DFT results

Task: estimate the DD-RSH-CAM result for RbCs₃N₆Cl₂ (P4).
Answer: calculated Eg (direct) 7.257 eV

Q: What does DD-r²SCANH give for Mg2Zn3O5 (I4/mmm)?
A: The calculated Eg (direct) is 5.504 eV.
Experiment gives Zn0.6Mg0.4O (alloy, wurtzite, P63mc) an optical gap of 4.35 eV (film, 298 K, direct-gap plot, excitonic edge, barrier layer, optical transmittance).

Q: What does SCAN give for MoN₂ (P6̄m2) (-1% biaxial strain parallel to (0001))?
A: The calculated Eg (direct) is 1.384 eV.

Task: estimate the ωB97X result for TaKO₃ (Pm3̄m) (uniaxial [110] strain of +0.5%).
Answer: calculated Eg (direct) 9.069 eV
In the lab, unstrained TaKO3 (Pm-3m) shows a smallest direct gap of 4.15 eV (295 K, spectroscopic ellipsometry).

Task: estimate the HSE result for Ca3Sr3As4P2 (P-62m).
Answer: calculated Eg (direct) 1.504 eV

Q: What does B3LYP give for Hf₂S₃Se (P3̄m1)?
A: The calculated Eg (direct) is 2.063 eV.

Q: What does B3LYP give for Al₂GaAsSb₂ (P3m1)?
A: The calculated Eg (direct) is 0.746 eV.

Q: What does HSE give for Al₂GaInN₄ (R3̄m) (P = 10 GPa)?
A: The calculated Eg (direct) is 4.142 eV.

Task: estimate the HSE06+D3 result for alpha-N (Pa3̄) (P = 3 GPa).
Answer: calculated Eg (direct) 9.072 eV
When N2 (Pa-3) is measured, the optical gap is 8.5 eV (film, 6 K, VUV absorption).

Q: What does HSE give for BiTlTe₂ (R3m)?
A: The calculated Eg (direct) is 0.924 eV.

Task: estimate the HSE result for BaSiN₂ (Cmce).
Answer: calculated Eg (direct) 4.299 eV
Measurements on it find a band gap of 4.1 eV (powder, diffuse reflectance).

Q: What does PBE0 give for FeB₂ (Pnma) (P = 10 GPa)?
A: The calculated Eg (direct) is 2.070 eV.

Q: What does HSE give for BaSWO6 (P3)?
A: The calculated Eg (direct) is 4.666 eV.

Q: What does GGA-PBEsol give for K₂S (Fm3̄m) (+3% strain along [111], no Poisson relaxation)?
A: The calculated Eg (direct) is 2.444 eV.

Task: estimate the DD-PBE0 result for Sr₄SeTe₃ (Cmmm).
Answer: calculated Eg (direct) 2.837 eV

Q: What does evGW@r²SCAN give for TaNaLi₂S₄ (P4̄2m) (+1.5% biaxial strain parallel to (001))?
A: The calculated Eg (direct) is 6.700 eV.